Calculated properties

K2TiO2(O2) (No. 15), start: r²SCAN by G0W0 from r²SCAN => minimum direct gap from r²SCAN-based G₀W₀ 6.10 eV, E_g,dir − E_g (G0W0 on r2SCAN) 0.07 eV
Sr2CaAl2As2P2 (C2/c), start: r²SCAN by G0W0 from r²SCAN => minimum direct gap from r²SCAN-based G₀W₀ 2.35 eV, E_g,dir − E_g (G0W0 on r2SCAN) 0.00 eV
2H-WSeS (No. 186), start: r²SCAN by G0W0 from r²SCAN => minimum direct gap from r²SCAN-based G₀W₀ 2.10 eV, E_g,dir − E_g (G0W0 on r2SCAN) 0.45 eV [measured: WSeS (alloy, P63/mmc): optical gap = 1.77 eV (1 layer, micro-photoluminescence peak)]
KLa2SbTe2 (No. 164), start: r²SCAN by G0W0 from r²SCAN => minimum direct gap from r²SCAN-based G₀W₀ 1.85 eV, E_g,dir − E_g (G0W0 on r2SCAN) 0.71 eV